Calculations on NiMn2Cr in #225 with PBEsol (remark: doubtful) yield a volume per atom of 11.2 Å^3/atom.

Calculations on Ge6S2Te3Se in #8 with HSE06 (remark: doubtful: it relaxed to a cell whose proportions differ from the given one's by over 8%) yield a volume per atom of 25.0 Å^3/atom.

Measurements on Gd2In (P63/mmc) find a volume of 28.57 Å³/atom (diffraction). With SevenNet-l3i5 (machine-learned potential), we obtain for Gd2In in P63/mmc a volume per atom of 29.3 Å^3/atom.

As measured, HfO2 (P21/c) has a volume of 11.53 Å³/atom (diffraction). Calculations on HfO2 in #205 with HISS yield a volume per atom of 11.4 Å^3/atom.

Calculations on Cd2K2OSe2 in #12 (+1.5% (010) biaxial strain) with MS-PBEl yield a volume per atom of 27.6 Å^3/atom.

Calculations on Rh3Zr2Y in #123 with PET-OMAD-S (machine-learned potential) yield a volume per atom of 18.0 Å^3/atom.

Calculations on AlGa3N4 in #215 (+2.4% (001) biaxial strain) with PET-OMat-S (machine-learned potential) yield a volume per atom of 11.7 Å^3/atom.

Experimentally, ZrBaF6 (Cmme) has a volume of 15.02 Å³/atom (293 K, diffraction). Calculations on ZrBaF6 in #225 with HSE06 yield a volume per atom of 24.5 Å^3/atom.

In the lab, CuAlO2 (R-3m) shows a volume of 10.04 Å³/atom (diffraction). With PBEsol, we obtain for delafossite CuAlO2 in R-3m a volume per atom of 9.9 Å^3/atom.

With PET-MAD-S 1.6 (machine-learned potential), we obtain for CuZn2Au6 in #2 (remark: doubtful) a volume per atom of 16.2 Å^3/atom.

Calculations on GaZnHfMg in #47 (+1.5% (010) biaxial strain) with MACE-MPA-0 (machine-learned potential) yield a volume per atom of 18.0 Å^3/atom.

Calculations on PbZnO3 in #155 with PET-OMAD-S (machine-learned potential) yield a volume per atom of 12.4 Å^3/atom.

With PET-OMat-S (machine-learned potential), we obtain for La2Mg3Ca in #123 a volume per atom of 31.3 Å^3/atom.

When AuK5P2 (P63/mmc) is measured, the volume is 32.18 Å³/atom (diffraction). Calculations on AuK5P2 in #166 with HSE06 yield a volume per atom of 30.5 Å^3/atom.

As measured, unstrained Ge (Fd-3m) has a volume of 22.63 Å³/atom (298 K, diffraction). Calculations on hexagonal-diamond Ge in P63/mmc (+1% uniaxial strain along [1-100]) with vdW-DF3-opt2 yield a volume per atom of 23.3 Å^3/atom.

Experiment gives unstrained Ni2B (I4/mcm) a volume of 8.82 Å³/atom (diffraction). Calculations on Ni2B in #140 (+2% (001) biaxial strain) with HSE03 yield a volume per atom of 8.7 Å^3/atom.

With HSEsol, we obtain for Al3CuLu2 in #156 a volume per atom of 19.2 Å^3/atom.

Calculations on Ga5InP3Sb3 in #156 with MS1 yield a volume per atom of 25.6 Å^3/atom.

With r²SCAN, we obtain for Ta2CoAl3 in R-3m a volume per atom of 14.5 Å^3/atom.

Calculations on ZrMo5 in P4/mmm with PET-OMat-S (machine-learned potential) yield a volume per atom of 16.7 Å^3/atom.

With PBEsol, we obtain for Hf2RhCu in P4/mmm a volume per atom of 16.6 Å^3/atom.

Calculations on Al7P4Sb3 in #160 with r²SCAN yield a volume per atom of 24.1 Å^3/atom.

With r²SCAN, we obtain for WLu5LaO12 in #1 a volume per atom of 13.3 Å^3/atom.

As measured, unstrained ZnAs (Pbca) has a volume of 19.46 Å³/atom (100 K, diffraction). Calculations on ZnAs in #61 (-2.4% [010] uniaxial strain) with r²SCAN yield a volume per atom of 19.2 Å^3/atom.